Simulation summary

optB86b-vdW predicts that C15 ZrFe2 (Fd-3m) has a spin contribution to the Zr magnetic moment of 0.36 μ_B and a spin contribution to the Fe magnetic moment of 1.82 μ_B. Experimentally, it has an ordered moment of 0.32 μB (for Zr, opposite to the moments of iron, at 4.2 K, by polarised neutron diffraction, on a single crystal) and an ordered moment of 1.56 μB (MgCu2 type, for Fe).